Computed values

crystal  symmetry  functional  volume per atom [Å³/atom]  experimental value
cubic barium nickel tungstate (Ba₂NiWO₆)  #225  BLYP  14.0  volume = 13.12 Å³/atom (diffraction)
tetragonal uranium diarsenide (UAs₂)  #129  hybrid DFT (HSE06)  22.0  volume = 21.15 Å³/atom (diffraction)